First-principles data

At the LDA level, hexagonal iron(II) telluride (+0.5% strain applied along the [0001] axis) shows a magnetization M of 0.98 μB per atom.
At the PBE+U level, BiMnAl2O6 (R3) shows a magnetization M of 0.40 μB per atom.
According to WC, CoPt2NiAl4 (I4mm) has a magnetization M of 0.07 μB per atom.
At the LDA (VWN) level, FePt (iron platinum) (Pm-3m) (remark: not the ground state) shows a magnetization M of 1.69 μB per atom. In the lab, FePt (P4/mmm) shows a saturation moment per atom of 1.7 μB (magnetization).
According to MS2, FeSe (iron(II) selenide) (F-43m) (remark: not the ground state) has a magnetization M of 1.56 μB per atom.
At the PW91 level, CoPdCu (P-3m1) (under biaxial strain of +0.75% in the (0001) plane) shows a magnetization M of 0.64 μB per atom.
According to r²SCAN+rVV10, VW2NbS8 (Pmm2) (+2% strain applied along the [100] axis) has a magnetization M of 0.15 μB per atom.
At the LDA level, Mn2PtPd5 (P4/mmm) (under biaxial strain of +1.6% in the (110) plane) shows a magnetization M of 1.06 μB per atom.
At the RPBE level, CuSeO4 (copper selenate) (Cmcm) shows a magnetization M of 0.17 μB per atom.
At the PW91 level, Fe3CoB4 (Pm) shows a magnetization M of 0.41 μB per atom.
At the PBEsol level, Co9Cu5 (P3m1) (-2.4% biaxial strain in the (0001) plane) shows a magnetization M of 1.00 μB per atom.
According to PBE, ScCo2 (Fd-3m) has a magnetization M of 0.60 μB per atom.
According to r²SCAN+rVV10, V2S3Se (P-6m2) (+3% biaxial strain in the (0001) plane, other dimensions held) has a magnetization M of 0.32 μB per atom.
According to PBE, FeSi (iron monosilicide) (P213) (constrained to the RuSi lattice) has a magnetization M of 0.52 μB per atom. Experimentally, unstrained FeSi (phase not stated) has a saturation moment per atom of 0.1 μB (5 K, disordered alloy, per Fe atom, magnetisation measurements).
At the PBE level, MnCdTe2 (R3m) (ferromagnetic (10-10) sheets with alternating magnetization) shows a magnetization M of 0.00 μB per atom.
According to rev-vdW-DF2, Cr2OSeBr2 (Pmm2) has a magnetization M of 1.00 μB per atom.